Calculated properties

compound & symmetry & system & theory & remark & result & observed \\
\hline
GaOBr & Pca2$_{1}$, no. 29 & - & r2SCAN+D4 & - & mean atomic volume 21.3 Å³ per atom & - \\
RbLa$_{2}$TaO$_{6}$ & P$\bar{3}$1m, no. 162 & - & HSE & - & magnetic moment per atom 0.00 μ_B/atom & - \\
La$_{3}$CuZn$_{2}$Sn$_{3}$ & P$\bar{6}$2m, no. 189 & - & r²SCAN & - & mass density 6.83 g/cm^3; atomization energy per atom 3.85 eV/atom; density of states at the Fermi energy 0.61 per eV per atom & - \\
Be$_{2}$(SO$_{4}$)F$_{2}$ & C2, no. 5 & - & GGA-PBE & - & mass density 2.48 g/cm^3; energy relative to competing phases 13 meV per atom; atomization energy per atom 5.10 eV/atom & - \\
Li$_{7}$Fe$_{6}$O$_{13}$ & R$\bar{3}$, no. 148 & - & r2SCAN+U & the magnetic order is undecided & magnetic moment per atom 0.04 μ_B/atom & - \\
Li$_{5}$BO$_{4}$ & I4$_{1}$/amd, no. 141 & - & r2SCAN+rVV10 & - & mean atomic volume 7.8 Å³ per atom & - \\
Ca$_{2}$CrO$_{4}$ & Cmce, no. 64 & - & r2SCAN+U & - & mass density 4.01 g/cm^3 & - \\
Fe$_{2}$RhIrAl & I4mm, no. 107 & - & r²SCAN & - & mean atomic volume 13.2 Å³ per atom & - \\
U$_{3}$Pd$_{2}$Ga$_{9}$ & Immm, no. 71 & - & r²SCAN & - & mass density 9.88 g/cm^3; energy relative to competing phases 53 meV per atom; atomization energy per atom 4.04 eV/atom; density of states at the Fermi energy 0.36 per eV per atom & - \\
Li$_{2}$BeF$_{4}$ & Pmn2$_{1}$, no. 31 & - & r²SCAN & - & optical dielectric constant calculated with r2SCAN 1.82 & - \\
Na$_{3}$BiO$_{4}$ & Cmmm, no. 65 & - & r²SCAN & - & calculated bandgap energy 1.36 eV & Na3BiO4 (monoclinic, P2/c): band gap = 2.61 eV (powder) \\
LiTiN$_{2}$ & R$\bar{3}$m, no. 166 & - & r²SCAN & - & mean atomic volume 9.6 Å³ per atom & - \\
CuTa$_{3}$O$_{8}$ & Amm2, no. 38 & no spin & GGA-PBE & - & calculated direct gap E$_{g}$^dir 1.14 eV & - \\
LiZnAs & P6$_{3}$mc, no. 186 & - & HSE & - & calculated bandgap energy 1.45 eV & LiZnAs (F-43m): band gap = 1.5 eV (direct) \\
antiperovskite Sc$_{3}$TlC & - & - & r²SCAN & - & shear modulus 90.1 GPa; Young's modulus E 210 GPa & - \\
CaNi$_{6}$Be$_{6}$ & I4/mmm, no. 139 & - & r²SCAN & - & mass density 5.45 g/cm^3; energy relative to competing phases 119 meV per atom; atomization energy per atom 4.37 eV/atom; density of states at the Fermi energy 0.40 per eV per atom & - \\